monoclinic SnSi4Ge2C [Cm] (-4.5% (001) biaxial strain, out-of-plane dimension fixed) was studied in PET-OMat-S (machine-learned potential), where its strain energy equals 51.73 meV per atom and its mean in-plane stress (negative in compression) equals -10.25 GPa.
rhombohedral ZnCN2 (zinc cyanamide) [R-3m] was studied in PBEsol, where its cell volume per atom equals 10.5 Å³/atom. In the lab, ZnCN2 (I-42d) shows a volume of 13.16 Å³/atom (293 K, diffraction).
trigonal CuYSSe [P3m1] was studied in r2SCAN, where its cell volume per atom equals 21.8 Å³/atom.
Within r2SCAN+SOC, Pt4Ge [Cmmm] is found to have a cell volume per atom of 16.1 Å³/atom.
Within PET-OMAD-S (machine-learned potential), tetragonal Au2MoMg [P4/mmm] (remark: without LO-TO splitting) is found to have a highest phonon wavenumber at q = 0 (without LO–TO splitting) of 250 cm^-1.
trigonal LaKSe2 [P-3m1] was studied in WC, where its cell volume per atom equals 32.0 Å³/atom.
orthorhombic Sn2MgCaO6 [Imm2] was studied in r2SCAN, where its mass density equals 5.537 g cm⁻³, its mean nearest-neighbour distance equals 2.071 Å, its a-axis lattice constant equals 5.653 Å, its cell parameter along the b axis equals 7.817 Å, its lattice constant c equals 5.399 Å and its mean bond length at the Ca site for 5-fold coordination equals 2.370 Å.
Within PBEsol, orthorhombic PbBa2F6 [Immm] (+1.6% (010) biaxial strain, out-of-plane dimension fixed) is found to have a theoretical band gap Eg of 4.85 eV.